{"formula": "InTe", "sg": "I4/mcm, no. 140", "case": "(1 0 1) surface, film thickness 8.1 Å", "xc": "HSEsol", "theoretical minimum direct band gap [eV]": 0.961, "measured": "bulk InTe (tetragonal TlSe-type, I4/mcm): band gap 0.4 eV (77 K, scanning tunnelling spectroscopy)"}
{"formula": "Sn2AsBr", "sg": "Pmn21, no. 31", "case": "sheet, 1-layer", "xc": "HSE", "theoretical minimum direct band gap [eV]": 1.385}
{"formula": "ordered GeS0.5Se0.5", "sg": "P21/m, no. 11", "case": "sheet, number of layers: 4", "xc": "rev-vdW-DF2", "theoretical minimum direct band gap [eV]": 1.108, "measured": "bulk GeS0.5Se0.5 (alloy, Pnma): smallest direct gap 1.38 eV (polarised absorption and photoreflectance)"}
{"formula": "NaSnP", "sg": "P63mc", "xc": "PBE0@PBE", "theoretical minimum direct band gap [eV]": 2.332}
{"formula": "NaLaO2", "case": "(110) film, around 8 Å in thickness", "xc": "HSE06@PBE", "theoretical minimum direct band gap [eV]": 3.016}
{"formula": "AuGaSTe", "sg": "R3m, no. 160", "case": "(11-20) surface, film thickness 8.5 Å", "xc": "WC", "theoretical minimum direct band gap [eV]": 1.107}
{"formula": "zircon-type YAsO4", "sg": "I41/amd", "case": "(110) surface, 10.0 Å film", "xc": "GGA-PBEsol", "theoretical minimum direct band gap [eV]": 3.487}
{"formula": "β-ZnP2", "sg": "P21/c, no. 14", "case": "(0 0 1) surface, film thickness 3.7 Å", "xc": "HSE06@PBE", "theoretical minimum direct band gap [eV]": 1.490, "measured": "bulk ZnP2 (black modification (type 2), P21/c): band gap 1.6 eV (single crystal, 2 K, from D exciton series, E perpendicular to c)"}
{"formula": "cubic Na3SbSe4", "case": "(0 0 1) surface, film thickness 18.5 Å", "xc": "PBE0@PBE", "theoretical minimum direct band gap [eV]": 2.683}
{"formula": "CdHgSeTe", "sg": "P3m1", "case": "(11-20) surface, 11.4 Å film", "xc": "PBE+D3", "theoretical minimum direct band gap [eV]": 0.871}
{"formula": "Ga2AlAs2Sb", "sg": "P3m1, no. 156", "case": "(11-20) surface, film thickness 4.2 Å", "xc": "PBE+D3(BJ)", "theoretical minimum direct band gap [eV]": 1.546}
{"formula": "ordered AlP0.8As0.2", "sg": "R3m, no. 160", "case": "(11-20) surface, film thickness 7.9 Å", "xc": "HSEsol", "theoretical minimum direct band gap [eV]": 2.216}
{"formula": "wurtzite BeTe", "sg": "P63mc, no. 186", "case": "(11-20) surface, film thickness 8.0 Å", "xc": "HSE", "theoretical minimum direct band gap [eV]": 3.216, "measured": "bulk BeTe (F-43m): smallest direct gap 4.2 eV"}
{"formula": "ordered Cd0.5Hg0.5S0.5Te0.5", "sg": "P3m1, no. 156", "case": "(11-20) surface, film thickness 8.7 Å", "xc": "GGA-PBE", "theoretical minimum direct band gap [eV]": 1.158}
{"formula": "rhombohedral Bi2Se3", "case": "sheet, number of layers: 3", "xc": "HSE", "theoretical minimum direct band gap [eV]": 0.790, "measured": "Bi2Se3 (tetradymite-type layered, R-3m): optical gap 0.52 eV (few layers, film, 6 layers, optical absorption)"}
{"formula": "ordered PbS0.5Se0.5", "sg": "R-3m, no. 166", "case": "(11-20) surface, film thickness 10.8 Å", "xc": "PBE0@PBE", "theoretical minimum direct band gap [eV]": 1.243, "measured": "bulk PbS0.5Se0.5 (alloy, Fm-3m): band gap 0.33 eV (300 K)"}
{"formula": "Heusler TiFe2Sn", "sg": "Fm-3m, no. 225", "xc": "r²SCAN", "theoretical minimum direct band gap [eV]": 0.401}
{"formula": "LaSbO4", "sg": "Pbcn, no. 60", "case": "(0 0 1) surface, film thickness 7.7 Å", "xc": "PBE+D3", "theoretical minimum direct band gap [eV]": 1.837}
{"formula": "3R-MoSSe", "sg": "R3m, no. 160", "case": "sheet, number of layers: 4", "xc": "HSE03", "remark": "doubtful: the step to a band edge, which was taken from another method's bands, may not hold here", "theoretical minimum direct band gap [eV]": 0.518}
{"formula": "NaSrAs", "sg": "P-62m, no. 189", "xc": "PBE0@PBE", "theoretical minimum direct band gap [eV]": 2.288}
{"formula": "beta-Si3N4", "case": "(0001) surface, film thickness 4.4 Å", "xc": "GGA-PBEsol", "theoretical minimum direct band gap [eV]": 1.371, "measured": "bulk Si3N4 (Fd-3m): band gap 4.85 eV (powder, soft X-ray emission and absorption)"}
{"formula": "zinc-blende Si0.5Sn0.5", "case": "(1 1 0) surface, hydrogen-terminated film, 4.3 Å thick", "xc": "HSE06@PBE", "theoretical minimum direct band gap [eV]": 2.669}
{"formula": "PbSnSTe", "sg": "R3m, no. 160", "case": "(11-20) surface, film thickness 8.8 Å", "xc": "PBE0@PBE", "theoretical minimum direct band gap [eV]": 2.197}
{"formula": "CaC2", "sg": "I4/mmm, no. 139", "case": "(0 0 1) surface, film thickness 12.7 Å", "xc": "HSE", "theoretical minimum direct band gap [eV]": 3.061}
{"formula": "Ruddlesden-Popper Ba2PbO4", "sg": "I4/mmm", "case": "(001) surface, 19.9 Å film", "xc": "GGA-PBEsol", "theoretical minimum direct band gap [eV]": 1.524}
{"formula": "YScN2", "sg": "P4/mmm, no. 123", "case": "(1 1 0) surface, film thickness 7.1 Å", "xc": "HSE03", "theoretical minimum direct band gap [eV]": 0.948}
{"formula": "AlTaO4", "sg": "C2/m, no. 12", "xc": "GGA-PBEsol", "theoretical minimum direct band gap [eV]": 4.464}
{"formula": "antimonselite (Sb2Se3)", "case": "sheet, number of layers: 2", "xc": "HSE06@PBE", "theoretical minimum direct band gap [eV]": 1.382, "measured": "bulk Sb2Se3 (orthorhombic, Pnma): smallest direct gap 1.17 eV (298 K)"}
{"formula": "ordered AlAs0.5Sb0.5", "sg": "P3m1, no. 156", "case": "(11-20) surface, film thickness 6.3 Å", "xc": "GGA-PBEsol", "theoretical minimum direct band gap [eV]": 0.844}
{"formula": "ordered W0.5Mo0.5Se1.5Te0.5", "sg": "Pmn21, no. 31", "case": "sheet, number of layers: 2", "xc": "optB88-vdW", "theoretical minimum direct band gap [eV]": 0.903}
{"formula": "In2SbBi", "case": "(11-20) film, film thickness ~7 Å, {110}-oriented with respect to the parent cubic axes, As in place of the outermost Bi", "xc": "rSCAN", "theoretical minimum direct band gap [eV]": 0.620}
{"formula": "ordered Ga0.75Al0.25As0.5P0.5", "sg": "Cm, no. 8", "case": "(0 1 0) surface, film thickness 5.9 Å", "xc": "optB88-vdW", "theoretical minimum direct band gap [eV]": 0.572}